Simulation summary

With r²SCAN, we obtain for manganese nickel silicide (Mn$_{6}$Ni$_{16}$Si$_{7}$) (space group Fm$\bar{3}$m) an average volume per atom of 12 A^3/atom. Experimentally, it has a volume of 11.96 Å³/atom (diffraction).
Calculations on the Mg-Ti-Cu compound MgTiCu (space group P4/nmm) with r²SCAN yield an average volume per atom of 16 A^3/atom.
Calculations on calcium tungsten nitride (CaWN$_{2}$) (space group P$\bar{6}$m2) with r²SCAN yield an average volume per atom of 11 A^3/atom.
Calculations on scandium rhenium nitride (ScReN$_{3}$) (space group Cmcm) with r²SCAN yield an average volume per atom of 10 A^3/atom.
With r²SCAN, we obtain for cobalt gold germanide (Co$_{18}$Au$_{20}$Ge$_{3}$) (space group P$\bar{3}$) an average volume per atom of 15 A^3/atom.
Calculations on strontium ruthenium oxide (SrRuO$_{4}$) (space group I4$_{1}$/amd) with r²SCAN yield an average volume per atom of 17 A^3/atom.
With r²SCAN, we obtain for ordered Cs$_{0.5}$Rb$_{0.5}$Ga$_{0.5}$Al$_{0.5}$Se$_{2}$ (space group C2) an average volume per atom of 34 A^3/atom.
Calculations on Ba16Cu7Hf2Te7O48 (space group P4/mmm) with r2SCAN+U yield an average volume per atom of 14 A^3/atom.
Calculations on ordered Ta$_{4}$Se$_{3.5}$S$_{3.5}$ (space group R3) with r2SCAN+rVV10 yield an average volume per atom of 19 A^3/atom.
Calculations on silver sulfide (Ag$_{2}$S) (space group P2$_{1}$2$_{1}$2$_{1}$) with r²SCAN yield an average volume per atom of 20 A^3/atom. When Ag2S (P21/c) is measured, the volume is 18.95 Å³/atom (diffraction).
Calculations on CaIrSi (space group Pnma) with GGA-PBEsol yield an average volume per atom of 17 A^3/atom.
With r2SCAN+rVV10, we obtain for SnNb6S14 (space group R3) an average volume per atom of 20 A^3/atom.